| Crystal | Space group | Case | Method | Remark | Result | measured |
|---|---|---|---|---|---|---|
| GeSi4C5 | Imm2 | - | PET-MAD-S 1.6 (machine-learned potential) | - | formation energy -0.20 eV atom⁻¹ | - |
| Y4Se3 | R-3m, #166 | - | DFT-PBEsol | - | formation energy -1.58 eV atom⁻¹ | - |
| Al2BiSe4 | P4/nnc, #126 | lattice parameters set to Ga2BiSe4 values | HSEsol | - | calculated minimum direct energy gap 3.014 eV | - |
| GeSi5 | I-4m2, #119 | P = 4 GPa | PET-OMAD-S (machine-learned potential) | - | lowest zone-center optical phonon frequency (negative if imaginary) 97.56 cm^-1 | - |
| cubic zirconium oxide | - | - | GW (G0W0@PBE) | - | calculated energy band gap 4.72 eV | band gap = 5.8 eV (cubic fluorite, indirect) |
| BaSrFeBiO6 | F-43m | +1% uniaxial strain along [110], other dimensions held | DFT-PBEsol | not the ground state | nearest-neighbor distance averaged over all atoms 2.089 angstrom; shortest Sr–X distance (X in the first shell) 2.774 angstrom; distance from Sr to its farthest first-shell neighbor 3.039 angstrom | - |
| sodium hexafluorogallate | Fm-3m, #225 | - | SCAN | - | cell volume per atom 13.0 Å³ per atom | - |
| Lu4PtAuAg2 | R-3m | - | DFT-PBEsol | - | lattice constant a 4.883 angstrom; lattice constant c 23.90 angstrom; crystal density 13.20 g/cm3; nearest-neighbor distance averaged over all atoms 2.954 angstrom | - |
| In2SbF | P-6m2, #187 | - | r2SCAN+rVV10 | - | density of states within about 0.2 eV of the Fermi energy 0.416 states/eV per atom | - |
| Ti2Si3C5 | P3m1, #156 | P = 4 GPa | GLLB-SC | - | electron effective mass 0.82 mₑ | - |
| GeZrO4 | R-3m | - | DFT (r2SCAN) | - | crystal density 6.269 g/cm3; nearest-neighbor distance averaged over all atoms 2.022 angstrom; lattice constant a 3.570 angstrom; lattice constant c 32.81 angstrom; ⟨d⟩ from the Ge site to its 8 NNs 2.083 angstrom | - |
| Hg2ZnTe3 | Imm2, #44 | +3% uniaxial strain parallel to [010] | DFT (LDA) | - | E_strained − E_unstrained 4.280 meV/atom; tension-positive uniaxial stress 1.457 GPa | - |
| MnBi2Se4 | - | two-dimensional structure | hybrid DFT (HSE06) | - | magnetic moment per atom 0.71 μB per atom | - |
| B1 calcium telluride | - | - | RPBE | - | calculated energy band gap 1.76 eV | optical gap = 4.1 eV |
| HfZr2TiSe8 | Amm2, #38 | - | SevenNet-l3i5 (machine-learned potential) | - | lowest zone-center optical phonon frequency (negative if imaginary) 27.91 cm^-1 | - |
| Li2TaNbO6 | R3 | -3% uniaxial strain along [0001], other dimensions held | DFT-PBEsol | doubtful | electron effective mass 1.38 mₑ | - |